First-principles data

Experiment gives Ti (P63/mmc) a volume of 17.66 Å³/atom (diffraction). We ran PET-OMat-S (machine-learned potential) on alpha-titanium and found that its volume is 17 Å³ per atom. We ran PBE on Hf3Ni2Al in Fd-3m and found that its formation energy is -0.5 eV per atom. We ran HSE06@PBE on ordered LiTa0.5Nb0.5O3 in P4/mmm and found that its computed smallest direct gap is 3.886 eV. We ran HSE06+D3(BJ) on TaSTe in F-43m and found that its computed band gap is 0.0 eV. When CoIrSi4 in P4/mmm (in the unit cell of CoNiSi4) is calculated with PBE, the mean distance to the nearest neighbour is 2.289 Å and the mean distance from the Ir site to its 8 nearest neighbours is 2.396 Å. As measured, GaSe (P63mc) has a band gap of 3.5 eV (film, 1 layer, 77 K, scanning tunnelling spectroscopy). When 4H-gallium monoselenide is calculated with r2SCAN+rVV10, the computed smallest direct gap is 1.440 eV. When rutile titanium(IV) oxide (+2% strain applied along the [001] axis) is calculated with PBEsol, the mean transverse strain is -0.680 %. We ran LAK on ordered MnS0.5Se0.5 in P-6m2 (-2% strain applied along the [1-100] axis) and found that its net magnetic moment is 0.0 μB per atom. When LiPd2FeO4 in C2/m (+1% equibiaxial strain in (010)) is calculated with PBE, the net magnetic moment is 0.3 μB per atom. We ran GFN1-xTB (tight binding) on AlGa5N6 in P31m and found that its volume is 13 Å³ per atom. When ordered AlP0.5As0.5 in R3m is calculated with GW (G₀W₀@PBE), the computed band gap is 2.1 eV. In experiments on SiC (β (3C), F-43m), the bulk modulus is 225 GPa (298 K, from elastic constants). When 2H-carborundum in P63mc (initial structure: wurtzite) is calculated with non-SCC DFTB (tight binding), the bulk modulus is 195 GPa. When BaSrTi2O6 in R3m (+1.5% biaxial strain in the (0001) plane, other dimensions held) is calculated with PBEsol, the mean distance to the nearest neighbour is 2.054 Å, the shortest distance from Ba to its first shell of neighbours is 2.751 Å and the longest distance from Ba to its first shell of neighbours is 2.873 Å. We ran MACE-MPA-0 (machine-learned potential) on BiPb2TaO6 in Pmm2 and found that its volume is 18 Å³ per atom. When FeCo2PtAl8 in P4/mmm (4 GPa) is calculated with EAM (force field), the volume is 16 Å³ per atom. We ran PBE on SrRu2As2 in I4/mmm and found that its resistivity times mean free path, ρλ (along c) is 21.98 10⁻¹⁶ Ω m².